trigonal Rb2LiMnH6 (space group #164) by r2SCAN+rVV10 -> formation energy -0.31 eV atom⁻¹
cubic CoAg3 (space group #221) by PET-OMat-S (machine-learned potential) -> formation energy 0.35 eV atom⁻¹
monoclinic ordered GaSb0.25As0.75 (space group #8), +3% uniaxial strain along [001], other dimensions held by GFN1-xTB (tight binding) -> E_strain 6.473 meV per atom, σ (uniaxial, tension positive) 2.663 GPa
orthorhombic ordered Mg0.4Zn0.6S (space group #44), +1% uniaxial strain along [010], other dimensions held by MACE-MPA-0 (machine-learned potential) -> E_strain 0.714 meV per atom, σ (uniaxial, tension positive) 1.058 GPa
Ta2MoRe (space group Fm-3m) by GGA-PBEsol -> DOS near E_F (about ±0.2 eV) 0.481 states/eV per atom, mean Fermi speed 7.018 10⁵ m/s, G_H 126.4 GPa, E_Hill 329.5 GPa, second-order elastic constant C11 483.3 GPa, second-order elastic constant C12 176.3 GPa
trigonal NaBaLaBr6 (space group #143), -0.5% biaxial strain in the (0001) plane by HSE -> length of lattice vector a 8.141 angstrom, unit cell dimension c 4.824 angstrom, density ρ 4.670 g/cm^3, mean distance to the closest neighbouring atom 3.107 angstrom, minimum distance from La to its nearest neighbors 3.101 angstrom, d_max from La to its first coordination shell 3.199 angstrom
cubic ordered Ba0.5Sr0.5HfO3 (space group #225) by r²SCAN -> electron band mass 0.49 m_0
beta-GaS, +2.25% shear strain between [11-20] and [1-100] by TASK -> theoretical E_gap 2.62 eV [lab value: unstrained GaS (P63/mmc): band gap 2.5 eV]
tetragonal Y2Cu2In (space group #127), +2.4% uniaxial strain along [110], other dimensions held by r²SCAN -> mean distance to the closest neighbouring atom 2.779 angstrom, minimum distance from Y to its nearest neighbors 2.906 angstrom, d_max from Y to its first coordination shell 2.942 angstrom
orthorhombic ordered Ga0.5Al0.5P0.5As0.5 (space group #25), -3% biaxial strain in the (001) plane by GGA-PBEsol -> d_max from As to its first coordination shell 2.417 angstrom, out-of-plane strain normal to (001) 2.808 %
trigonal ordered SnTe0.25S1.75 (space group #156), -1.5% biaxial strain in the (0001) plane by HSE06+D3(BJ) -> electron band mass 0.42 m_0
trigonal HfNbS3Te (space group #156), -1.5% uniaxial strain along [1-100] by HSE -> DOS near E_F (about ±0.2 eV) 0.360 states/eV per atom
Sc4SnSe3 (space group Cmmm), -1.5% biaxial strain in the (010) plane by HSE -> theoretical E_gap 0.00 eV
rhombohedral Ba2CoAl (space group #160) by GGA-PBEsol (remark: doubtful) -> unit cell dimension c 25.85 angstrom
urea phase IV (CH4N2O), at 1 GPa by HSE06+D3(BJ) (remark: doubtful: it relaxed to a cell whose proportions differ from the given one's by over 8%) -> electron band mass 1.01 m_0
In3Ga2AsSb4 (space group Imm2) by r2SCAN-L -> theoretical E_gap 0.00 eV
Cs2Rb2AgAuP2 (space group C2), +1.2% shear strain between [010] and [100] by HSE -> theoretical E_gap 1.63 eV
tetragonal TaMo6 (space group #139) by EAM (force field) -> softest optical mode frequency at q = 0 (negative if unstable) 83.41 1/cm
rock-salt CdTe, +1.5% biaxial strain in the (111) plane, other dimensions held by GGA-PBEsol -> DOS near E_F (about ±0.2 eV) 0.475 states/eV per atom, mean Fermi speed 5.784 10⁵ m/s, E_strain 4.079 meV per atom, average in-plane stress (σ_xx + σ_yy)/2 (tensile > 0) 1.743 GPa
orthorhombic WCrPt6 (space group #25) by GGA-PBEsol -> DOS near E_F (about ±0.4 eV) 0.947 states/eV per atom, maximum local spin moment 2.431 μB
Cs2PbZn2S4 (space group C2/m), -0.8% biaxial strain in the (001) plane by DFT-LDA -> electron band mass 0.49 m_0
hcp Ru (space group P63/mmc), +3.38% shear strain between [1-100] and [0001] by r²SCAN -> DOS near E_F (about ±0.2 eV) 0.797 states/eV per atom, mean Fermi speed 6.605 10⁵ m/s, E_strain 9.730 meV per atom, shear stress 6.729 GPa
NbVPt6 (space group P4/mmm) by MVS -> theoretical E_gap 0.00 eV
monoclinic HfZr2TaSe8 (space group #10), +2.4% uniaxial strain along [100] by optB88-vdW -> DOS near E_F (about ±0.4 eV) 0.335 states/eV per atom, E_strain 4.930 meV per atom, σ (uniaxial, tension positive) 2.586 GPa
LaTlInYSe4 (space group P2/m) by r²SCAN -> average volume per atom 30.4 Å³ per atom
monoclinic C4H9N5 (space group #15), -1.5% biaxial strain in the (001) plane by PET-MAD-S 1.6+D3(BJ) (machine-learned potential) -> average volume per atom 8.4 Å³ per atom [lab value: unstrained C4H9N5 (C2/c): volume 8.69 Å³/atom (150 K, diffraction)]
In2AlBN4 (space group Pm) by GGA-PBEsol -> electron band mass 0.19 m_0
Ge3PbC4 (space group Pm) by MACE-MPA-0 (machine-learned potential) -> average volume per atom 15.6 Å³ per atom
CsNiO2 (space group Cmcm), spins alternating (010) planes by PBEsol+SOC (remark: doubtful: it includes the strain energy of another functional's geometry) -> total energy minus that of the run with ferromagnetic starting moments -0.05 meV per Ni atom
Cu2ZnSnS4 (space group Ama2) by PET-OMat-S (machine-learned potential) -> configurational energy (I-42m ordering taken as zero) 71.50 meV per atom
In5AlP5As (space group P3m1) by RS-DDH -> theoretical minimum direct band gap 1.067 eV
ethylene glycol (C2H6O2) by rVV10 -> average volume per atom 7.7 Å³ per atom